Simulation summary

crystal & symmetry & case & theory & remark & result & experiment \\
\hline
Li3SbSe4 & I-42m & - & r2SCAN+D3(BJ) & - & volume 24.7 Å³/atom & - \\
tetragonal Al1 Ba1 Ga2 Si1 & I4mm & - & PET-MAD-S 1.6 (machine-learned potential) & - & volume 22.2 Å³/atom & - \\
Ga5PAs4 & Imm2 & - & HSE & - & theoretical smallest direct gap 1.628 eV & Ga5PAs4 (alloy, F-43m): band gap = 1.62 eV (300 K) \\
trigonal Al3 Cu1 Ni1 Pt1 & P3m1 & -2.4% uniaxial strain along [1-100] & r²SCAN & - & density of states within about 0.2 eV of the Fermi level 0.245 states/eV per atom; Drude plasma energy (mean over directions) 6.148 eV; resistivity times mean free path, ρλ (mean over directions) 11.69 10⁻¹⁶ Ω m²; uniaxial stress, positive in tension -4.465 GPa & - \\
monoclinic Ga1 La1 Se2 & P2_1 & - & optB88-vdW & - & formation energy -1.47 eV/atom & - \\
trigonal Bi1 In1 Sr1 & P3m1 & - & r²SCAN & - & lowest optical phonon at the zone centre (negative if imaginary) 89.27 cm⁻¹; mean lattice thermal conductivity at 300 K 2.544 W/(m K); lattice thermal conductivity across the c axis at 300 K 2.701 W/(m K); lattice thermal conductivity along the c axis at 300 K 2.232 W/(m K); mean lattice thermal conductivity at 300 K with a single isotope of each element 2.546 W/(m K) & - \\
RhCu2Al & P4mm & - & r²SCAN & - & resistivity at 300 K 9.7 μΩ cm & - \\
rhombohedral Cu4 Sb2 Sr1 & R-3m & - & rev-vdW-DF2 & - & density of states within about 0.2 eV of the Fermi level 0.282 states/eV per atom & - \\
tetragonal Br4 Cl2 Cs2 Ti1 & I4/mmm & - & LDA & - & theoretical band gap 1.27 eV & - \\
LaYCuZn & P4mm & - & GGA-PBEsol & without LO-TO splitting & highest zone-center phonon 147 cm-1 & - \\
CoGe & P6/mmm & - & HISS & without LO-TO splitting & highest zone-center phonon 406 cm-1 & - \\
monoclinic Al2 As4 In4 N1 Sb1 & Pm & - & GGA-PBEsol & - & volume 24.8 Å³/atom & - \\
Ba3SnS4 & Pmm2 & - & r²SCAN & - & longest distance from Sn to its first shell of neighbours 2.995 Å & - \\
TaMoRu4Pt2 & I4/mmm & - & SevenNet-l3i5 (machine-learned potential) & - & bulk modulus 267 GPa & - \\
cubic Cd1 Fr1 I3 & Pm-3m & - & LDA+SOC & - & formation energy -1.21 eV/atom & - \\
tetragonal Bi2 O1 Sr4 & I4/mmm & - & HSE12+SOC & - & highest zone-centre vibration of the computed cell 276.4 cm⁻¹ & - \\
tetragonal Rh2 Sn1 Y1 & I4/mmm & - & AM05 & - & formation energy -0.79 eV/atom & - \\
trigonal Ca1 Ga2 Li2 Sc1 & P-3m1 & - & HSE & - & volume 20.9 Å³/atom & - \\
monoclinic Al2 F8 Ta1 & C2/m & - & rVV10 & without LO-TO splitting & highest zone-center phonon 799 cm-1 & - \\
trigonal mercuric bromide & P3m1 & - & r2SCAN+rVV10 & - & volume 29.3 Å³/atom & HgBr2 (Cmc21): volume = 32.73 Å³/atom (diffraction) \\
orthorhombic B3 V2 & Cmcm & +2% uniaxial strain along [100] & HSE & - & theoretical band gap 0.00 eV & - \\
orthorhombic Al3 Ga1 Mo4 Zr4 & Amm2 & - & r²SCAN & - & formation energy -0.35 eV/atom & - \\
tetragonal Bi2 Cd2 K1 Na1 & P4mm & - & rMS-RPBEl & - & theoretical band gap 0.00 eV & - \\
trigonal Mo1 Nb1 O9 W1 & P3m1 & - & GGA-PBEsol & - & magnetic moment 0.01 μB/atom & - \\
monoclinic Al4 Ge4 Sc3 Y1 & Cm & - & r2SCAN-L & - & volume 18.4 Å³/atom & - \\
rhombohedral In1 S3 Y1 & R3c & - & LDA & doubtful & hole mass (harmonic mean over directions) 1.071 m_e & - \\
monoclinic Ca1 Fe1 O1 S1 & P2_1 & +2.4% biaxial strain in the (100) plane, other dimensions held & r²SCAN & - & highest zone-centre vibration of the computed cell 565.6 cm⁻¹; largest spin moment on one atom 3.204 μB; energy relative to the unstrained cell 10.51 meV/atom; mean in-plane stress, positive in tension 3.826 GPa & - \\
PtAg5 & P4/mmm & - & SCAN & - & density of states within about 0.2 eV of the Fermi level 0.313 states/eV per atom & - \\
cubic triiron silicide & Fm-3m & -1.6% uniaxial strain along [001] & r²SCAN & - & density of states within about 0.2 eV of the Fermi level 0.726 states/eV per atom; mean Fermi velocity 4.038 10⁵ m/s; spin polarisation near the Fermi level -43.47 %; largest spin moment on one atom 2.660 μB; energy relative to the unstrained cell 0.320 meV/atom; uniaxial stress, positive in tension -0.665 GPa & unstrained Fe3Si (DO3, Fm-3m): ordered moment = 2.23 μB (for Fe, D site, 8 nearest Fe neighbours, neutron diffraction) \\
monoclinic Cs1 I2 & C2/m & - & r²SCAN & - & static dielectric constant 11.2 & - \\
tetragonal Al3 As2 Sb1 & I-4m2 & - & GGA-PBEsol & doubtful & electron effective mass 0.33 m_e & - \\
SnGeTe3 & R-3 & - & r2SCAN+rVV10 & - & density of states within about 0.2 eV of the Fermi level 0.327 states/eV per atom & - \\